KSrP (space group P-62m, No. 189) | DFT (r2SCAN) | density 2.78 g/cm³ | energy above competing phases 99 meV/atom | cohesive energy 2.83 eV/atom
TcOF5 (space group Pna21) | hybrid DFT (HSE06) | calculated least direct gap 3.74 eV
HfVH3 (space group P4/nmm, No. 129), element: H | PBEsol, harmonic | lowest optical phonon at Γ (negative if imaginary) by PBEsol 95 cm⁻¹ | highest phonon at Γ without the LO shift by PBEsol 1367 cm⁻¹ | lowest phonon among the waves that double the cell (negative if imaginary) by PBEsol 48 cm⁻¹ | most imaginary phonon (negative, or 0 if there is none) by PBEsol 0 cm⁻¹ | top of the phonon spectrum by PBEsol 1401 cm⁻¹ | mean phonon frequency by PBEsol 821 cm⁻¹
LaGeAsO6 (space group P312, No. 149), temperature: 300, grain: 20 | Boltzmann equation in PET-MAD, on a structure that the potential relaxed and DFT didn't | mean lattice thermal conductivity at 300 K by the Boltzmann equation in a learned potential 9.31 W/(m K) | lattice thermal conductivity in its best direction at 300 K by the Boltzmann equation in a learned potential 10.16 W/(m K) | lattice thermal conductivity in its worst direction at 300 K by the Boltzmann equation in a learned potential 7.61 W/(m K) | ratio of the best direction's lattice thermal conductivity to the worst's at 300 K by the Boltzmann equation in a learned potential 1.33 | mean lattice thermal conductivity with one isotope of each element at 300 K by the Boltzmann equation in a learned potential 9.36 W/(m K) | mean width of the phonons, as a share of their frequency, at 300 K by the Boltzmann equation in a learned potential 1.3 %
antifluorite lithium selenide | hybrid DFT (HSE06) | energy of formation -1.39 eV per atom [observed: formation enthalpy = -420 kJ/mol (298 K, thermochemical tables)]
NbTe2Se (space group P21/m, No. 11) | r2SCAN+rVV10 | density 6.70 g/cm³ | energy above competing phases 109 meV/atom | cohesive energy 4.13 eV/atom | states at Fermi level 0.43 per eV per atom
SiNBr (space group Pca21) | r2SCAN+rVV10 | density 3.60 g/cm³ | energy above competing phases 6 meV/atom | cohesive energy 4.85 eV/atom
LiRu2Si (space group Fm-3m) | r2SCAN, from the Fermi surface | mean plasma frequency 8.69 eV
tetragonal double perovskite Sr2GaSbO6 | DFT (r2SCAN) | electronic permittivity by r2SCAN 3.98
Yb3HgPbH2 (space group I4mm, No. 107) | DFT (r2SCAN) | energy of formation -0.71 eV per atom
NaBBr4 (space group Cmcm, No. 63) | rev-vdW-DF2 | net moment 0.00 μB per atom
La5ThIn2 (space group P4/mmm) | PBEsol with the coupling to phonons | Sommerfeld coefficient γ 66.72 mJ/(mol K²)
β-palladium hydride | r2SCAN+rVV10 | density 10.46 g/cm³ | energy above competing phases 38 meV/atom | cohesive energy 3.47 eV/atom | states at Fermi level 0.22 per eV per atom [observed: cohesive energy = 3.29 eV per atom]
ScIrSn (space group P-62m, No. 189) | DFT (r2SCAN) | net moment 0.00 μB per atom
spinel CoCr2O4 (space group Fd-3m) | harmonic phonons (r2SCAN+U, with PBEsol+U's Born charges) | lowest optical phonon at Γ (negative if imaginary) by r2SCAN+U 198 cm⁻¹ | highest phonon at Γ without the LO shift by r2SCAN+U 686 cm⁻¹ | lowest phonon among the waves that double the cell (negative if imaginary) by r2SCAN+U 109 cm⁻¹ | most imaginary phonon (negative, or 0 if there is none) by r2SCAN+U 0 cm⁻¹ | top of the phonon spectrum by r2SCAN+U 694 cm⁻¹ | mean phonon frequency by r2SCAN+U 407 cm⁻¹ [observed: highest zone-centre phonon = 687.6 cm⁻¹ (single crystal, 300 K, Raman)]
Zr4RuCu (space group I422, No. 97) | DFT-PBEsol | volume 18.7 Å³ per atom
KLi2F3 (space group I4/mmm, No. 139) | r2SCAN+rVV10 (remark: without LO-TO splitting) | top optical phonon 522 cm⁻¹
SrTh2N2F4 (space group I4/mmm, No. 139) | DFT (r2SCAN) | volume 16.1 Å³ per atom
CaCu2Ge2 (space group I4/mmm, No. 139) | DFT (r2SCAN) | transmittance of daylight through a film 10 nm thick 42 % | contrast of the reflectance between polarisations at 555 nm 22 points | ratio of the second-greatest to the greatest of the three principal plasma energies 0.79
Pd5InSb (space group P4/mmm, No. 123) | DFT (r2SCAN) | density 10.55 g/cm³ | energy above competing phases -19 meV/atom | cohesive energy 4.15 eV/atom | states at Fermi level 0.17 per eV per atom
Y2ReOs3 (space group P63/mmc, No. 194) | anisotropic Eliashberg theory in PBEsol | superconducting temperature by anisotropic Eliashberg theory 11.7 K
RbSc3Bi2Te2 (space group R-3m, No. 166) | DFT-PBEsol | density 6.27 g/cm³ | states at Fermi level 0.19 per eV per atom
geikielite (magnesium titanate) (space group R-3, No. 148) | a symmetry test for piezoelectricity | size of the longitudinal piezoelectric coefficient d along c 0.0 pC/N | largest coupling of a longitudinal thickness vibration 0.0 % | largest longitudinal piezoelectric strain coefficient 0.0 pC/N | largest longitudinal piezoelectric stress coefficient 0.00 C/m² | largest transverse coefficient e31,f of a clamped film 0.00 C/m² | largest longitudinal piezoelectric voltage coefficient 0 mV m/N
Na3Li2IO6 (space group C2/m, No. 12) | DFT (r2SCAN) | static permittivity 6.5
PdPtIn2 (space group Fm-3m, No. 225) | DFT-PBEsol | volume 17.3 Å³ per atom
NbICl4 (space group C2/c, No. 15) | r2SCAN, of the electrons alone | birefringence 0.547 | refractive index 2.205
CeNiGe (space group F-43m, No. 216) | DFT (r2SCAN) | energy above competing phases 67 meV/atom
CaSnTe2 (space group P4/mmm, No. 123), gap: own, wavelength: 589, thickness: 500 | r2SCAN+rVV10 | birefringence at 589 nm 0.308
CaPdSn2 (space group Cmcm) | DFT (r2SCAN) | density 6.86 g/cm³ | energy above competing phases -10 meV/atom | cohesive energy 3.86 eV/atom | states at Fermi level 0.31 per eV per atom
scandium aluminate (ScAlO3) (space group P63/mmc, No. 194) | DD-r2SCANH | excess of the least direct gap over the band gap by DD-r2SCANH 0.40 eV
hexagonal zirconium monophosphide (space group P63/mmc, No. 194) | DFT (r2SCAN) | calculated band gap 0.00 eV
MgGa2 (space group P-62m, No. 189) | DFT (r2SCAN) | energy above competing phases 31 meV/atom